Calculated properties

1. PSF3 (Pmn21), at 1 GPa: PBEsol+D3 volume per atom 15 Å3/atom
2. Al (Fm-3m): PBEsol volume per atom 16 Å3/atom; vs lab value: volume 16.41 Å³/atom (diffraction)